Formula  Space group  Theory  Volume per atom [Å3/atom]  lab value
SrEuNBr  P2/m, #10  r2SCAN meta-GGA  23.6  -
Ca7Sb3ON  Cmmm  r2SCAN+rVV10  24.2  -
Pd6BeZn2Tl  P4/nmm  r2SCAN meta-GGA  14.4  -
Na₅BrCl₄  I4/m, #87  DFT (PBE)  24.0  -
V₃Te₂  I4/mmm, #139  r2SCAN meta-GGA  21.0  -
SrTa₂O₆  Pnma, #62  HSE06 hybrid DFT  13.2  volume 13.12 Å³/atom (diffraction)
spinel Co₂GeO₄  -  DFT (PBE)  10.4  -
CaZnOS  P63mc  HSE06 hybrid DFT  17.5  -
TiVNi₄Be₂  P4/mmm, #123  r2SCAN meta-GGA  10.6  -
BiHfO₃Br  C2/m, #12  r2SCANh  18.2  -
Zr3Te2S2Cl4  P2  HSEsol  28.3  -
CuU₃O₁₀  P1̄, #2  r2SCAN meta-GGA  14.7  -
Ba₄MgHgP₄  Cm, #8  r2SCAN+rVV10  30.3  -
Na2ScInBr6  C2/m  r2SCAN+rVV10  29.2  -
TiTa₂C₂  R3̄m, #166  r2SCAN meta-GGA  12.4  -
YTi2Ga4  I4/mmm  r2SCAN meta-GGA  17.7  volume 17.65 Å³/atom (diffraction)